Simulation summary

orthorhombic HCoO₂ (Cmcm, No. 63)
functional: PBEsol
volume: 7.5 Å3/atom
experiment: HCoO2 (P63/mmc): volume = 7.77 Å³/atom (diffraction)

MoRu (P-6m2), at 5 GPa
functional: PBEsol
volume: 14.1 Å3/atom

PbCdSSe (R3m), at 2 GPa
functional: PBEsol
volume: 23.2 Å3/atom

orthorhombic PdNiSi₂ (Pmc2₁, No. 26), (100) plane strained biaxially by -1%
functional: PET-OMat-S (machine-learned potential)
volume: 13.5 Å3/atom

CsPbBr2I (P4/mmm), +1.6% biaxial strain in the (100) plane
functional: PBE+D3
volume: 46.4 Å3/atom

orthorhombic perovskite potassium metaniobate
functional: MACE-MPA-0 (machine-learned potential)
volume: 13.7 Å3/atom
experiment: volume = 12.94 Å³/atom (diffraction)

rhombohedral AuMnC₂O₆ (R-3, No. 148), pressurized to 5 GPa
functional: LDA
volume: 9.7 Å3/atom

tetragonal manganous oxide (I-4m2, No. 119), (001) plane strained biaxially by +1.5%
functional: LDA
volume: 11.4 Å3/atom
experiment: unstrained MnO (Fm-3m): volume = 10.97 Å³/atom (diffraction)

trigonal Si₃As₄ (P31c, No. 159), (0001) plane strained biaxially by -3.6%
functional: r²SCAN
volume: 22.1 Å3/atom

Ti3VAl2C2 (P3m1), -1% biaxial strain in the (0001) plane
functional: r²SCAN
volume: 13.1 Å3/atom

trigonal PbSi₃C₂Ge₂ (P3m1, No. 156)
functional: PET-OMAD-S (machine-learned potential)
volume: 16.1 Å3/atom

tetragonal LaLuAl₂O₆ (P4/mmm, No. 123)
functional: SevenNet-l3i5 (machine-learned potential)
volume: 10.5 Å3/atom

rutile CrO2 (P42/mnm)
functional: PET-OMat-S (machine-learned potential)
volume: 10.0 Å3/atom
experiment: volume = 9.50 Å³/atom (diffraction)

TaHfC2 (P-6m2)
functional: PBE
volume: 11.8 Å3/atom

trigonal Ti₂Mo₃Ni (P3m1, No. 156), pressurized to 2.5 GPa
functional: EAM (force field)
volume: 16.1 Å3/atom

tetragonal W₂MoC₃Si₃ (I4mm, No. 107)
functional: r²SCAN
volume: 11.5 Å3/atom